* cubic GeTe (space group Fm-3m): r²SCAN+D4 formation energy per atom -0.01 eV per atom [measured: GeTe (R3m): formation enthalpy = -7.8 kcal/mol (298 K)]
* Li4Be2P2S (space group I4/mmm): DFT-r2SCAN formation energy per atom -0.91 eV per atom
* Mg2BeP2 (space group P3m1): a learned potential, harmonic, on a structure that the potential relaxed and DFT didn't minimum optical mode frequency at Γ from a machine-learning force field (MLFF, imaginary modes negative) 104 1/cm, maximum phonon frequency at Γ from a machine-learned interatomic potential (no NAC) 565 1/cm, lowest cell-doubling zone-boundary phonon frequency (MLIP, imaginary modes shown as negative) -81 1/cm, wavenumber of the largest imaginary mode from a machine-learned force field (written as negative, 0 if absent) -105 1/cm, highest phonon frequency from a machine-learned interatomic potential 607 1/cm
* Zr5Pb3Se (space group P63/mcm): anisotropic Eliashberg theory in r²SCAN T_c (anisotropic Eliashberg, r2SCAN) 0.0 K
* LiI·H2O (space group Pmma): r²SCAN+D4 crystallographic density D_x 3.30 g/cm3 [measured: LiI(H2O) (phase not stated): density = 3.13 g/cm³]
* ZrP2O6F2 (space group P-3m1): r²SCAN+rVV10 magnetic moment per atom 0.00 Bohr magnetons per atom
* Cs2PuCl6 (dicesium hexachloroplutonate) (space group P-3m1): r²SCAN+rVV10 V/N 31.4 Å3/atom [measured: volume = 32.26 Å³/atom (diffraction)]
* Cu2AlRhO4 (space group C2/m): DFT-r2SCAN formation energy per atom -1.54 eV per atom
* SrGa6Al2 (space group P4/mmm): r²SCAN+rVV10 V/N 18.9 Å3/atom
* HfSeS2 (space group P-1): HSE06+D3 magnetic moment per atom 0.00 Bohr magnetons per atom
* NaIrCdH6 (space group F-43m): DD-r²SCANH with spin-orbit coupling lowest direct band-to-band transition energy minus band gap in DD-r2SCANH 0.31 eV
* YZrNbN3 (space group P3m1): r²SCAN+rVV10 V/N 12.2 Å3/atom